Calculated properties

Task: estimate the DFT (PBEsol) result for hcp Sc.
Answer: elastic Debye temperature 380.3 K
In experiments on it, the Debye temperature is 359 K.

Task: estimate the DFT (PBEsol) result for MgCuO2 [P-4m2].
Answer: elastic Debye temperature 454.7 K

Task: estimate the DFT (PBEsol) result for ordered Ga0.5In0.5P [P3m1, No. 156].
Answer: elastic Debye temperature 345.8 K

Task: estimate the DFT (PBEsol) result for rock-salt SnAs [Fm-3m] (remark: doubtful).
Answer: elastic Debye temperature 272.1 K
When it is measured, the Debye temperature is 204 K (single crystal, calorimetric, T^3 term of low-temperature specific heat).